Computed values

InGaAs2 (space group Aem2), -1% uniaxial strain along [001]
functional: revPBE
cell volume per atom: 27.7 A^3/atom

Fe2Pt3AuNi2 (space group Pmm2)
functional: SevenNet-0 (machine-learned potential)
softest optical mode frequency at q = 0 (negative if unstable): 44.00 cm⁻¹

PtAgCuAl (space group Pmmm)
functional: EAM (force field)
remark: doubtful: it relaxed to a cell whose proportions differ from the given one's by over 8%
cell volume per atom: 14.6 A^3/atom

Ge3Si (space group P-6m2), [0001] axis strained uniaxially by +3%
functional: LDA
remark: without LO-TO splitting
ω_max(Γ): 389 cm⁻¹

TaMo2N3 (space group P-3m1)
functional: SevenNet-l3i5 (machine-learned potential)
softest optical mode frequency at q = 0 (negative if unstable): -123.7 cm⁻¹

ZnGeS2 (space group R-3m)
functional: GGA-PBEsol
calculated energy gap: 0.00 eV

marcasite FeTe2 (space group Pnnm)
functional: PET-OMat-S (machine-learned potential)
cell volume per atom: 21.3 A^3/atom
observed: volume = 21.44 Å³/atom (diffraction)

α-germanium(II) sulfide, ε_biax = -0.5% in the (100) plane
functional: LDA
electron effective mass: 0.24 m_0

MgAu3 (space group P6_3/mmc)
functional: GGA-PBE
cell volume per atom: 17.8 A^3/atom
observed: MgAu3 (Cmcm): volume = 16.92 Å³/atom (diffraction)

Cu5Zn2O7 (space group C2/m)
functional: GGA-PBEsol
cell volume per atom: 9.3 A^3/atom

MgZn (space group P-6m2)
functional: GGA-PBE
N(E) within ~0.2 eV of E_F: 0.291 states/eV per atom
average electron speed at the Fermi level: 10.98 10⁵ m/s

RhIr2NbO8 (space group Imm2)
functional: WC
calculated energy gap: 0.00 eV

Pd2Ni2GeSi3 (space group Pm), -1.5% biaxial strain in the (001) plane, other dimensions held
functional: GGA-PBE
N(E) within ~0.2 eV of E_F: 0.338 states/eV per atom
E_strained − E_unstrained: 7.226 meV/atom
mean biaxial stress (tension positive): -5.516 GPa

YScInN3 (space group Pm)
functional: GGA-PBE
remark: doubtful
harmonic mean of the directional hole effective masses: 0.659 m_0

SrAl2TiO6 (space group P4/mmm)
functional: GGA-PBE
cell volume per atom: 10.1 A^3/atom

Zn2STe (space group P3m1), [1-100] axis strained uniaxially by -2.25%
functional: GGA-PBEsol
cell volume per atom: 23.2 A^3/atom